Crystal & Symmetry & System & Functional & Remark & Result & lab value \\
\hline
PdTe$_2$ (palladium ditelluride) & - & sheet, in-plane strain: +2%, biaxial & LDA+SOC & - & E$_{vac}$ − E$_{VBM}$ 5.39 eV & - \\
In$_5$GaBi$_6$ intermetallic & P-4m2 & - & DFT-PBE & doubtful & electronic DOS in a window of about ±0.4 eV centered on the Fermi energy 0.279 states/eV per atom & - \\
TiIrSi4 & R-3m & - & DFT-PBEsol & - & electronic DOS in a window of about ±0.2 eV centered on the Fermi energy 0.372 states/eV per atom & - \\
baddeleyite-type NbNO & - & - & DFT-PBEsol & doubtful & hole conductivity effective mass (directional harmonic mean) 1.218 m_e & - \\
SnSi2O6 & C222 & +4.5% biaxial strain in the (001) plane & rigid-ion Morse (force field) & - & E$_{strained}$ − E$_{unstrained}$ 19.21 meV atom⁻¹; average in-plane stress (tensile positive) 4.050 GPa & - \\
lanthanum lutetium tantalum oxide LaLuTa$_2$O$_8$ & C2 & - & MACE-MPA-0 (machine-learned potential) & - & cell volume per atom 13.0 Å³ per atom & - \\
strontium hafnium titanium oxide Sr$_2$HfTiO$_6$ & P4/mmm & 9 GPa & DFT-PBE & - & volume change -4.795 % & - \\
lanthanum scandium manganese oxide LaScMn$_2$O$_6$ & P-3m1 & - & MACE-MPA-0 (machine-learned potential) & - & frequency of the lowest Γ-point optical mode (negative values denote imaginary frequencies) 21.37 cm⁻¹ & - \\
sodium lithium aluminum oxide NaLiAl$_2$O$_4$ & C2/m & - & DFT-PBEsol & without LO-TO splitting & highest optical phonon frequency at Γ 688 cm⁻¹ & - \\
γ-copper monobromide & F-43m & (111) biaxial strain, ε = +2% & DFT-r2SCAN & - & hole conductivity effective mass (directional harmonic mean) 0.656 m_e; E$_{strained}$ − E$_{unstrained}$ 3.789 meV atom⁻¹; average in-plane stress (tensile positive) 1.442 GPa & unstrained CuBr (F-43m): hole mass 1.4 m_e (from emission band temperature shift, exciton-electron collision emission) \\
HfZrSi$_4$N$_8$ & Pm & - & r²SCAN+rVV10 & - & electron band mass 0.77 m_e & - \\
PbSb2O6-type strontium metaantimonate & - & (0001) biaxial strain, ε = -1.2% & PET-OMat-S (machine-learned potential) & - & cell volume per atom 14.9 Å³ per atom & unstrained SrSb2O6 (P-31m): volume 14.35 Å³/atom (294 K, diffraction) \\